First-principles data

formula, space group, system, method, remark, result, expt.
TaMoN2, "Pmm2, orthorhombic", "Pmm2 ordering, 17% unlike pairs", BEEF-vdW, doubtful: it includes the strain energy of another functional's geometry, heat of formation -0.65 eV atom⁻¹, -
Ba3Al2In4, C2/m, at 1.5 GPa, HSE06, -, electronic density of states near the Fermi level (within about 0.2 eV) 0.371 states/eV per atom, -
TeAsCl, "P3m1, trigonal", -, TASK, -, calculated energy band gap 1.84 eV, -
orthorhombic MnAl6, -, -1.6% uniaxial strain parallel to [010], r2SCAN, -, electronic density of states near the Fermi level (within about 0.4 eV) 0.298 states/eV per atom; strain energy per atom 2.300 meV/atom; tension-positive uniaxial stress -3.092 GPa, -
stannite-type CZTS, -, +0.75% uniaxial strain parallel to [110], LDA, -, volume 19.2 Å^3/atom, "unstrained Cu2ZnSnS4 (I-4): volume 20.02 Å³/atom (293 K, diffraction)"
Ta3MoN2, "P-3m1, trigonal", "P-3m1 ordering, 25% unlike pairs", revTPSS, doubtful: it includes the strain energy of another functional's geometry, energy relative to the P3m1 ordering 0.553 meV/atom, -
Al6GaP4As3, "R3m, rhombohedral", -1.6% (0001) biaxial strain, PBEsol, -, calculated energy band gap 0.80 eV, -
HfFeSi, "P4/nmm, tetragonal", -, r2SCAN, doubtful, lattice parameter c 6.119 Å, -
lanthanum yttrium oxide (LaYO3), "R-3, rhombohedral", -, SCAN+rVV10, -, volume 15.8 Å^3/atom, -
molybdenum diphosphide (MoP2), "Cmc21, orthorhombic", "ε_biax = +1.6% in the (001) plane, all other strains zero", HSE06, -, calculated energy band gap 0.00 eV, "unstrained MoP2 (orthorhombic Cmc21): band gap 0 eV (metallic, no gap)"
ordered WS1.5Te0.5, -, free-standing 2D crystal, r2SCAN+rVV10, doubtful, harmonic mean of the directional hole effective masses 3.007 mₑ, -
In4NP3, "P3m1, trigonal", -, r2SCAN, -, compression modulus 76 GPa, -
IBr3, "P-1, triclinic", -, r2SCAN+D3(BJ), -, volume 35.0 Å^3/atom, -
Ru3NiGe4, "Pm, monoclinic", -, r2SCAN, -, heat of formation -0.26 eV atom⁻¹, -
TaTiRh2, "P4/mmm, tetragonal", -, LDA, -, heat of formation -0.52 eV atom⁻¹, -
GaBNAs, "Cmm2, orthorhombic", -, r2SCAN+D3(BJ), doubtful, electron band mass 0.32 mₑ, -
Ca2MnO3, "Immm, orthorhombic", +1.2% uniaxial strain parallel to [010], LDA, doubtful, harmonic mean of the directional hole effective masses 6.262 mₑ, -
HP1-silicon disulfide, "P21/c, monoclinic", shear strain of +2.4% between the [010] and [100] directions, r2SCAN+D3(BJ), -, electron band mass 0.56 mₑ, -
lithium cyanide (LiCN), "Pmmn, orthorhombic", -, HSE06, -, calculated energy band gap 5.83 eV, -
Mo3VS2Se6, "Pm, monoclinic", -2.4% (001) biaxial strain, r2SCAN+D3(BJ), -, volume 18.9 Å^3/atom, -
layered perovskite Sr2MoO4, "I4/mmm, tetragonal", -, HSE06, -, calculated energy band gap 0.00 eV, "band gap 0 eV (a metal, no gap)"
AgZn5, "Cmmm, orthorhombic", -0.75% uniaxial strain parallel to [010], HSE06, -, electronic density of states near the Fermi level (within about 0.2 eV) 0.275 states/eV per atom; strain energy per atom 0.111 meV/atom; tension-positive uniaxial stress -0.386 GPa, -
AuCu3-type YSn3, Pm-3m, -, PBEsol, -, lowest Γ-point phonon frequency excluding acoustic modes (imaginary reported as negative) 76.71 cm⁻¹, -
MgGaBSe2STe, "P1, triclinic", -, PET-MAD-S 1.6 (machine-learned potential), -, "G_H 21.05 GPa; aggregate Young's modulus Y (VRH) 54.57 GPa; ν_VRH 0.296; polycrystalline longitudinal sound velocity 4.177 km s⁻¹; speed of sound (shear waves, polycrystal) 2.248 km s⁻¹; θ_D^el 258.8 K", -